compound & space group & case & functional & volume per atom [Å³/atom] & experiment \\
\hline
Mo₂SSeTe₂ & P6̄m2 & P6̄m2 atomic arrangement with 0% mixed pairs & rev-vdW-DF2 & 22.2 & - \\
MnAu & Pm-3m & - & LDA & 15.0 & - \\
GeTe & F4̄3m & - & rev-vdW-DF2 & 37.8 & GeTe (Fm-3m): volume = 26.81 Å³/atom (diffraction) \\
MgO₂ & Fm3̄m & - & PBE & 10.2 & - \\
Ag₂PdO₂ & Immm & under 4 GPa & PBE & 13.6 & Ag2PdO2 (Immm) at ambient pressure: volume = 13.56 Å³/atom (diffraction) \\
MgSiNi₃ & Pm3̄m & - & vdW-DF2 & 16.2 & - \\
LiOs₂AgO₆ & R32 & - & PBEsol & 10.6 & - \\
TaNbO₅ & I4mm & - & CHGNet 0.3.0 (machine-learned potential) & 19.4 & - \\